Computed values

## Tl2CdSnTe4 [I-42m]
r2SCAN results
ΔE<sub>f</sub>: -0.25 eV per atom

## TlMnF6 [R-3], on the lattice of TlCoF6
PBEsol+U results
remark: doubtful: the result may owe much to the strain of another method's geometry
net magnetization: 0.31 μB per atom

## Ta2O5 [Cmmm]
r2SCAN+D3(BJ)-ATM results
atomic volume: 13.7 Å³/atom
experiment: Ta2O5 (Pmmm): volume 12.73 Å³/atom (diffraction)

## ZnTeO<sub>4</sub> [P2/c], at 12 gigapascals
RS-DDH results
calculated bandgap: 3.72 eV

## BaC2 [C2/c]
HSE06 results
lattice constant a: 7.571 Å
cell parameter along the b axis: 4.770 Å
c-axis length: 8.194 Å
ρ: 3.836 g cm⁻³
average nearest-neighbor distance: 1.820 Å
β (conventional cell): 109.2 °
experiment: BaC2 (tetragonal, I4/mmm): density 3.895 g/cm³ (X-ray)

## ordered Ge<sub>0.5</sub>Si<sub>0.5</sub>S<sub>2</sub> [I-4]
PBEsol results
calculated bandgap: 2.25 eV

## Mg<sub>5</sub>HgO<sub>6</sub> [C2/m]
PBEsol results
bulk modulus K: 150 GPa

## face-centered cubic Au, -1.5% [001] uniaxial strain
PBEsol results
product of resistivity and electron mean free path in the ab plane: 8.322 10⁻¹⁶ Ω m²
ρλ figure of merit for c-axis transport: 8.484 10⁻¹⁶ Ω m²

## LaLuY<sub>2</sub>O<sub>6</sub> [Pm]
LDA results
mixing energy relative to LaYO<sub>3</sub> and LuYO<sub>3</sub> in the P2/m structure: 2.209 meV per atom

## YPd<sub>2</sub>Ag<sub>4</sub> [I4/mmm]
r2SCAN results
remark: without LO-TO splitting
top zone-centre optical mode: 227 cm-1

## Nb2TaMo [Pmmm]
PBEsol results
polycrystalline shear wave velocity: 2.065 km/s
Debye characteristic temperature from elastic data: 271.1 K

## TiCu<sub>2</sub>Zn [Fm-3m]
LDA results
elastic stiffness coefficient c<sub>44</sub>: 114.6 GPa
Voigt-Reuss-Hill Poisson ratio ν<sub>VRH</sub>: 0.333

## BaPtSb [P-6m2]
PBEsol results
ΔE<sub>f</sub>: -0.93 eV per atom

## HfSn<sub>2</sub>S<sub>5</sub>Se [P3m1]
rVV10 results
ΔE<sub>f</sub>: -0.85 eV per atom

## SiZrCN [R3m]
MACE-MPA-0 (machine-learned potential) results
remark: without LO-TO splitting
top zone-centre optical mode: 605 cm-1

## ordered Cs<sub>0.5</sub>K<sub>0.5</sub>Br [R-3m]
TASK results
effective mass of electrons: 0.44 mₑ

## VWMo<sub>2</sub>S<sub>6</sub>Se<sub>2</sub> [P1]
r2SCAN+D3(BJ) results
average DOS within approximately ±0.4 eV of the Fermi level: 0.332 states/eV per atom
frequency of the highest optical mode at Γ in the computed cell: 419.6 cm-1
mixing energy relative to WMoS<sub>3</sub>Se and VMoS<sub>3</sub>Se in the Cm structure: 0.120 meV per atom

## Zr2InN [P63/mmc]
r2SCAN results
ρ<sub>ph</sub>(300 K) in the ab plane: 29.36 uOhm cm
phonon contribution to the c-axis resistivity at room temperature: 34.55 uOhm cm
electron-phonon coupling parameter: 0.411
electron mean free path λ (300 K): 6.454 nm

## Ga<sub>2</sub>Al [P4/mmm]
SOGGA results
calculated bandgap: 0.00 eV

## YAuO<sub>2</sub> [R-3m]
MACE-MPA-0 (machine-learned potential) results
elastic stiffness coefficient c<sub>44</sub>: 17.52 GPa
Voigt-Reuss-Hill Poisson ratio ν<sub>VRH</sub>: 0.369

## Ba<sub>2</sub>GaBiO<sub>6</sub> [Fm-3m]
PBEsol results
atomic volume: 13.8 Å³/atom

## Nb<sub>4</sub>W<sub>5</sub> [P-3m1]
PBEsol results
lowest zone-center optical phonon frequency (negative if imaginary): 109.8 cm-1

## Bi3AsO4F4 [P1]
rVV10 results
remark: without LO-TO splitting
top zone-centre optical mode: 685 cm-1

## Ba<sub>3</sub>Mg<sub>2</sub>Cu<sub>2</sub>As<sub>4</sub> [P-3m1]
PBEsol results
remark: without LO-TO splitting
top zone-centre optical mode: 280 cm-1